First-principles data

Calculations on FrLuTe2 (P63/mmc) with SCAN yield an average volume per atom of 39 Å³/atom.
With r2SCAN-L, we obtain for AlP (P4_2/mnm, No. 136) an average volume per atom of 21 Å³/atom.
With r2SCAN+SOC, we obtain for LaPtGe3 (I4mm, No. 107) an average volume per atom of 20 Å³/atom.
With rev-vdW-DF2, we obtain for NiAs-type SnCu ((0001) biaxial strain, ε = +2%) an average volume per atom of 20 Å³/atom. When unstrained SnCu (P63/mmc) is measured, the volume is 19.33 Å³/atom (diffraction).
With DFT-LDA, we obtain for ScHf2Pt3 (P4/mmm, No. 123) an average volume per atom of 17 Å³/atom.
With GGA-PBEsol, we obtain for NaAlPH (P6_3mc, No. 186) an average volume per atom of 17 Å³/atom.
Calculations on TaZnRhAl (F-43m, No. 216) with GGA-PBEsol yield an average volume per atom of 15 Å³/atom.
With rVV10, we obtain for InGaSTe (P-3m1, No. 164) an average volume per atom of 29 Å³/atom.
With r2SCAN meta-GGA, we obtain for Sc3InN4 (Pm-3m, No. 221) (uniaxially strained by -2% along [111]) an average volume per atom of 12 Å³/atom.
With HSE06 hybrid DFT, we obtain for Sc3CoPt2 (P4/mmm, No. 123) an average volume per atom of 17 Å³/atom.
Calculations on AuBiO2 (P21/m) with AM05 yield an average volume per atom of 17 Å³/atom.
With BEEF-vdW, we obtain for Y3ScO (Pm-3m) an average volume per atom of 23 Å³/atom.
With DFT-LDA, we obtain for cubic ZrO an average volume per atom of 11 Å³/atom. In experiments on it, the volume is 12.33 Å³/atom (diffraction).
Calculations on SiGe4C (P3m1, No. 156) (at a pressure of 4.5 GPa) with r2SCAN meta-GGA yield an average volume per atom of 18 Å³/atom.
With GGA-PBEsol, we obtain for La2PdCu3 (Pmm2) an average volume per atom of 20 Å³/atom.
Calculations on ZrGeSb (P4/nmm, No. 129) (uniaxially strained by +1% along [001]) with OFR2 yield an average volume per atom of 21 Å³/atom.